First-principles data

face-centered cubic Pd, uniaxially strained by +3.6% along [110] by rSCAN => cell volume per atom 15.0 A^3/atom; vs measured: unstrained Pd (Fm-3m): volume 14.75 Å³/atom (diffraction)
R-Nb2O5, uniaxially strained by -1% along [001] by r2SCAN meta-GGA => cell volume per atom 13.9 A^3/atom; vs measured: unstrained Nb2O5 (C2/m): volume 14.64 Å³/atom (diffraction)
In2Al2N3As in Pm, -2% biaxial strain in the (001) plane by r2SCAN meta-GGA => cell volume per atom 15.0 A^3/atom
cubic ZrIrAuIn in F-43m, cubic by r2SCAN meta-GGA => cell volume per atom 18.3 A^3/atom
CsRbSn2O3 in R-3m, at 6 GPa by r²SCAN+rVV10 => cell volume per atom 20.9 A^3/atom
cubic CsVN2 in Fd-3m, cubic by r2SCAN meta-GGA => cell volume per atom 18.0 A^3/atom
tetragonal Mg3PbSe4 in I-42m, tetragonal by DFT (PBEsol) => cell volume per atom 28.9 A^3/atom
tetragonal BeCu2SnSe4 in I-4, tetragonal by DFT (PBEsol) => cell volume per atom 21.1 A^3/atom
cubic HfAuZn2 in F-43m, cubic by HSE06 hybrid DFT => cell volume per atom 16.9 A^3/atom
rhombohedral HfS2 in R-3m, rhombohedral, external pressure of 1.5 GPa by r²SCAN+D3(BJ) => cell volume per atom 21.8 A^3/atom
tetragonal CdMg4S4Se in I-4m2, tetragonal, biaxially strained by -3% in the (110) plane by PET-OMat-S (machine-learned potential) => cell volume per atom 23.9 A^3/atom
rhombohedral ordered Mg0.4Cd0.6Te in R3m, rhombohedral by DFT (PBEsol) => cell volume per atom 33.8 A^3/atom
trigonal Ge3S4Se2 in P3m1, trigonal by rVV10 => cell volume per atom 21.5 A^3/atom
trigonal CoPd2Al3 in P-3m1, trigonal by EAM (force field) => cell volume per atom 15.1 A^3/atom
orthorhombic LiNaNb2O6 in Pmm2, orthorhombic by r2SCAN meta-GGA => cell volume per atom 12.5 A^3/atom
Ca2YAgSe4 in P2/m by DFT (PBEsol) => cell volume per atom 24.2 A^3/atom
monoclinic NiV2O6 in C2/m, monoclinic by r2SCAN meta-GGA (remark: doubtful: it relaxed to a cell whose proportions differ from the given one's by over 8%) => cell volume per atom 12.8 A^3/atom; vs measured: NiV2O6 (P-1): volume 10.88 Å³/atom (diffraction)
D1a Ni4W by GAM => cell volume per atom 11.6 A^3/atom; vs measured: volume 11.67 Å³/atom (diffraction)
orthorhombic Al6PAs5 in C222, orthorhombic, biaxially strained by -1.5% in the (001) plane by PET-MAD-S 1.6 (machine-learned potential) => cell volume per atom 22.1 A^3/atom
monoclinic CuSbTe in C2/c, monoclinic by r2SCAN meta-GGA (remark: doubtful: two programs disagree under PBEsol) => cell volume per atom 25.6 A^3/atom
Hf2MoPd in Cmmm by DFT (PBEsol) (remark: doubtful: it relaxed to a cell whose proportions differ from the given one's by over 8%) => cell volume per atom 17.6 A^3/atom
trigonal Mg2Hg2Se3Te in P3m1, trigonal, biaxially strained by -1% in the (0001) plane by r2SCAN meta-GGA => cell volume per atom 29.3 A^3/atom
B1 GaP by r2SCAN meta-GGA => cell volume per atom 16.8 A^3/atom; vs measured: GaP (F-43m): volume 20.24 Å³/atom (diffraction)
orthorhombic TiSn in Pnma, orthorhombic by r²SCAN+D3(BJ)-ATM => cell volume per atom 19.9 A^3/atom
tetragonal Ga2AlP2Sb in I-4m2, tetragonal, external pressure of 4.5 GPa by PBEsol+D3(BJ) => cell volume per atom 21.3 A^3/atom
rhombohedral Ga5N3As2 in R3m, rhombohedral, biaxially strained by +2% in the (10-10) plane by SOGGA => cell volume per atom 15.7 A^3/atom
tetragonal CdCuZn2 in P4/mmm, tetragonal by DFT (PBEsol) => cell volume per atom 14.7 A^3/atom
rhombohedral InGa3AlP5 in R3m, rhombohedral by B3LYP => cell volume per atom 22.2 A^3/atom
GaAl3P3Sb in Amm2 by HSE06 hybrid DFT => cell volume per atom 22.5 A^3/atom
monoclinic ordered HgS0.25Se0.75 in Pm, monoclinic by HSE06 hybrid DFT => cell volume per atom 28.7 A^3/atom
cubic PdSn2 in Fm-3m, cubic, uniaxially strained by -1.5% along [001] by PET-OMAD-S (machine-learned potential) => cell volume per atom 22.2 A^3/atom; vs measured: unstrained PdSn2 (I41/acd): volume 21.37 Å³/atom (diffraction)
monoclinic Cs2AcLaSeS3 in Pm, monoclinic by DFT (PBEsol) => cell volume per atom 33.5 A^3/atom